Simulation summary

compound; space group; case; method; remark; result; lab value
tetragonal MgCN2; I-42d; -; r2SCAN; -; "average on-site force constant of Mg 174 N/m; average on-site force constant of C 914 N/m; average on-site force constant of N 538 N/m"; -
monoclinic CuNbO3; P2_1/c; valence-band holes; HSE06+SOC; -; "Seebeck coefficient S at T = 900 K and doping concentration 1e+18 cm⁻³ 820 μV/K; Seebeck coefficient S at T = 900 K and doping concentration 1e+19 cm⁻³ 622 μV/K; Seebeck coefficient S at T = 900 K and doping concentration 1e+20 cm⁻³ 423 μV/K; Seebeck coefficient S at T = 900 K and doping concentration 1e+21 cm⁻³ 226 μV/K"; -
zircon LuVO4; -; -; r2SCAN; without LO-TO splitting; maximum zone-center phonon frequency (no LO-TO splitting) 922 cm⁻¹; highest zone-centre phonon 901 cm⁻¹ (Raman)
tetragonal Pt3Sb; I4/mmm; -; HSE06+SOC; -; "a-axis electrical conductivity per relaxation time σ/τ of the undoped material at 300 K 100 ×10¹⁸ per Ω m s; a-axis electrical conductivity per relaxation time σ/τ of the undoped material at 600 K 100 ×10¹⁸ per Ω m s; a-axis electrical conductivity per relaxation time σ/τ of the undoped material at 900 K 100 ×10¹⁸ per Ω m s; c-axis electrical conductivity per relaxation time σ/τ of the undoped material at 300 K 26 ×10¹⁸ per Ω m s; c-axis electrical conductivity per relaxation time σ/τ of the undoped material at 600 K 26 ×10¹⁸ per Ω m s; c-axis electrical conductivity per relaxation time σ/τ of the undoped material at 900 K 26 ×10¹⁸ per Ω m s"; -
rhombohedral BiScO3; R3c; -; r2SCAN; -; "max. thickness-shear k² 46.7 %; largest effective e31 of a substrate-clamped film 4.83 C/m2; (e31,f²/ε)_max 38.1 GPa"; -
cubic Tl2PtCl6; Fm-3m; -; r²SCAN+rVV10; -; "shortest Pt–Cl bond length 2.33 Å; shortest Tl–Cl bond length 3.43 Å"; -
orthorhombic Be(OH)2; P2_12_12_1; valence-band holes; r²SCAN+SOC; -; "Seebeck coefficient S at T = 900 K and doping concentration 1e+18 cm⁻³ 906 μV/K; Seebeck coefficient S at T = 900 K and doping concentration 1e+19 cm⁻³ 708 μV/K; Seebeck coefficient S at T = 900 K and doping concentration 1e+20 cm⁻³ 510 μV/K; Seebeck coefficient S at T = 900 K and doping concentration 1e+21 cm⁻³ 314 μV/K"; -
cubic ZnO2; Pa-3; valence-band holes; HSE06+SOC; -; "Seebeck coefficient S at T = 300 K and doping concentration 1e+18 cm⁻³ 626 μV/K; Seebeck coefficient S at T = 300 K and doping concentration 1e+19 cm⁻³ 429 μV/K; Seebeck coefficient S at T = 300 K and doping concentration 1e+20 cm⁻³ 238 μV/K; Seebeck coefficient S at T = 300 K and doping concentration 1e+21 cm⁻³ 84 μV/K"; -
orthorhombic MgMo2O5; Cmcm; evaluated at temperature T = 300 K; r²SCAN+U; -; "phononic part of the thermal conductivity 6.7 W/mK; isotopically pure κph 6.8 W/mK; polycrystalline lattice thermal conductivity (100 nm grain size) 4.4 W/mK; lattice component of thermal diffusivity 2.7 mm²/s; CV 2.49 MJ/(m³ K); mode-heat-capacity-weighted average anharmonic linewidth as a percentage of frequency 3.0"; -
fluoborite (Mg3(BO3)F3); -; n-type carriers; HSE06+SOC; -; "(PF/τ)_max (300 K) 3.0 ×10¹⁰ W/(m K² s); (PF/τ)_max (600 K) 8.4 ×10¹⁰ W/(m K² s); (PF/τ)_max (900 K) 15 ×10¹⁰ W/(m K² s)"; -
orthorhombic BiSeBr; Pnma; -; r²SCAN+rVV10 and r²SCAN; -; "frequency of the strongest Raman-active phonon 188 cm⁻¹; percentage share of the strongest Raman line in the spectrum's area 37; Raman efficiency (strongest line) 6100 ×10⁻⁹ per cm per sr; summed Raman efficiency ΣS_i (all peaks) 16000 ×10⁻⁹ per cm per sr; orientationally averaged clamped-ion permittivity 7.97"; -
monoclinic La3ONS2; C2/m; evaluated at temperature T = 300 K; r2SCAN; -; "50% quantile of the κL-weighted phonon frequency distribution 51 cm⁻¹; 90% quantile of the κL-weighted phonon frequency distribution 113 cm⁻¹"; -
pyrochlore Bi2Sn2O7; Fd-3m; electrons; r²SCAN+SOC; -; "Seebeck coefficient S at T = 900 K and doping concentration 1e+18 cm⁻³ -647 μV/K; Seebeck coefficient S at T = 900 K and doping concentration 1e+19 cm⁻³ -451 μV/K; Seebeck coefficient S at T = 900 K and doping concentration 1e+20 cm⁻³ -270 μV/K; Seebeck coefficient S at T = 900 K and doping concentration 1e+21 cm⁻³ -150 μV/K"; -
fluorite ZrO2; -; -; r2SCAN; -; "Fröhlich polaron constant α of conduction electrons 2.10; electron polaron binding energy Ep 178 meV; electron polaron effective mass 1.5 m_0; Fröhlich electron-phonon coupling parameter for holes 2.17; Eb (hole polaron) 184 meV; polaron-renormalised hole mass 1.4 m_0"; -
tetragonal RuBi4I2; I4/m; -; r2SCAN; -; "Fröhlich-model mass m* of valence-band holes 6.9 m_0; Fröhlich-model mass m* of conduction electrons 0.93 m_0"; -
tetragonal MgBeS2; I-42d; -; r2SCAN; -; cv at 298 K 0.829 J/g·K; -